First-principles data

Task: estimate the r²SCAN+U result for CaMg$_7$V$_6$O$_{14}$ (space group No. 148).
Answer: gain of a spin spiral over the lowest collinear order 5.4 meV per magnetic atom, twist of the spin spiral 315 ° per nm, period of the spin spiral 11 Å and angle from collinear of the spiral's nearest spins that turn 79 °

Task: estimate the r2SCAN result for BeMnF$_6$ (space group No. 9).
Answer: mean voltage with Li down to 1.5 V 3.16 V, capacity for Li down to 1.5 V 602 mAh/g and change of volume with Li down to 1.5 V 36 %

Task: estimate the r2SCAN result for Fe$_6$C (space group No. 12).
Answer: largest atomic moment 2.54 μB, magnetisation 2.29 T, size of the spin polarisation at Fermi level 10 % and lead of parallel spins over the best other order 37 meV per magnetic atom

Task: estimate the r2SCAN result for TaMo$_2$C$_2$ (space group No. 194).
Answer: density 10.91 g/cm³, energy above competing phases 277 meV/atom, cohesive energy 6.97 eV/atom and states at Fermi level 0.55 per eV per atom

Task: estimate the derived from diffusion Monte Carlo on cohesion (with LDA's fixed nodes) and from the RPA on formation and cohesion (on r²SCAN's orbitals) result for BeF$_2$ (space group No. 122).
Answer: shortfall of the RPA's cohesive energy 0.25 eV per atom

Q: What does the RPA on the bulk modulus (on r²SCAN's orbitals) give for BiPtRhIrO$_6$ (space group No. 10)?
A: The bulk modulus by the RPA is 214 GPa.

Task: estimate the AFQMC on cohesion (against r²SCAN+rVV10) result for stannite Cu$_2$HgSiTe$_4$.
Answer: correction by AFQMC to the cohesive energy -0.18 eV per atom

Task: estimate the r2SCAN result for the Cu$_3$Rh$_2$Ir$_6$PS$_{16}$(100) surface (space group No. 121).
Answer: surface energy 0.7 J/m²

Q: What does r2SCAN give for Rb$_3$Y$_2$(AsO$_4$)$_3$ (space group No. 5)?
A: The bulk modulus is 60 GPa.

Q: What does r²SCAN+rVV10 give for Ge$_2$Bi$_5$ (space group No. 59)?
A: The density is 8.91 g/cm³, the energy above competing phases is 64 meV/atom, the cohesive energy is 2.92 eV/atom and the states at Fermi level is 0.19 per eV per atom.

Experimentally, VOBr (Pmmn) has a density of 4.53 g/cm³ (X-ray density).
Q: What does r²SCAN+rVV10 give for VOBr (space group No. 59)?
A: The density is 4.54 g/cm³, the energy above competing phases is 17 meV/atom and the cohesive energy is 5.09 eV/atom.

Task: estimate the r2SCAN result for KBa$_5$Hf$_4$OsReO$_{18}$ (space group No. 10).
Answer: net moment 0.0 μB per atom

Task: estimate the r²SCAN+rVV10 result for In$_2$GeTe$_4$ (space group No. 143).
Answer: net moment 0.0 μB per atom

In experiments on Pr2NiO4 (Cmce), the Néel temperature is 325 K (for Ni, roughly, of the Ni moments, by neutron diffraction and magnetisation, on a powder).
Q: What does HSE06 fit to orders, Monte Carlo give for LTT Pr$_2$NiO$_4$ (remark: classical, and 356 K with the quantum factor)?
A: The Néel temperature by the fit to orders in HSE06 is 178 K.

Task: estimate the r2SCAN result for SrIrGa (space group P4/nmm).
Answer: shear modulus 34 GPa and Young's modulus 82 GPa

Task: estimate the r2SCAN result for Ba2CuO2(BO3) (space group C2/m).
Answer: computed band gap 0.7 eV

Task: estimate the r²SCAN+rVV10 result for ZnMnCrTe$_3$ (space group No. 156).
Answer: net moment 0.7 μB per atom

Experiment gives RbAuBr3 (C2/m) a volume of 33.93 Å³/atom (diffraction).
Task: estimate the r²SCAN+rVV10 result for RbAuBr$_3$ (space group No. 12).
Answer: volume 32 Å³ per atom

Task: estimate the r2SCAN result for ordered Sr$_{0.6}$Ca$_{0.4}$O (space group No. 129).
Answer: volume 16 Å³ per atom

Q: What does r²SCAN+rVV10 give for CuTaWO7 (space group P1)?
A: The net moment is 0.0 μB per atom.

Q: What does r2SCAN give for Zr$_3$Ir$_4$Zn (space group No. 229) (remark: the magnetic order is undecided)?
A: The largest atomic moment is 0.18 μB, the magnetisation is 0.06 T, the size of the spin polarisation at Fermi level is 17 % and the lead of parallel spins over the best other order is 2 meV per magnetic atom.

Task: estimate the spin-polarised G0W0@HSE06 result for CuCdO2 (space group P21/c) (start: HSE06).
Answer: margin from the conduction edge up to the lowest empty d level by G0W0 from HSE06 1.66 eV

Task: estimate the r²SCAN+rVV10 result for (O$_2$)Al$_2$F$_8$ (space group No. 71).
Answer: net moment 0.0 μB per atom

Task: estimate the r2SCAN result for In$_6$B (space group No. 44).
Answer: volume 24 Å³ per atom

Q: What does r²SCAN+rVV10 give for Fe$_3$TaSe$_5$ (space group No. 5) (remark: the magnetic order is undecided)?
A: The net moment is 0.4 μB per atom.

Q: What does r2SCAN give for the RbPO$_3$(110) surface (space group No. 63)?
A: The ionization potential is 6.6 eV.

Task: estimate the r²SCAN+rVV10 result for LaSc$_2$NbS$_6$ (space group No. 14).
Answer: energy of formation -2.0 eV per atom

Q: What does r2SCAN give for Ba$_3$O$_2$(O$_2$) (space group No. 139)?
A: The volume is 19 Å³ per atom.

Task: estimate the r2SCAN result for La2MnIrN4 (space group P4/mmm).
Answer: largest atomic moment 2.94 μB, magnetisation 0.00 T, size of the spin polarisation at Fermi level 0.00 % and lead of parallel spins over the best other order -205.2 meV per magnetic atom

Q: What does r²SCAN+rVV10 give for Mg$_3$SiPN$_5$ (space group No. 14)?
A: The energy of formation is -1.3 eV per atom.

Q: What does r²SCAN+U give for Sr8Ti5Re3O24 (space group Pm-3m) (remark: the magnetic order is undecided)?
A: The net moment is 0.1 μB per atom.

Q: What does r2SCAN give for the orthorhombic Mn$_2$B(112) surface?
A: The surface energy is 2.5 J/m².